Computed values

formula  system  theory  volume [Å³ per atom]  measured
NaCl-type tin antimonide  uniaxial strain ∥ [111]: -1%  DFT-PBE  29.5  unstrained SnSb (Fm-3m): volume 28.79 Å³/atom (diffraction)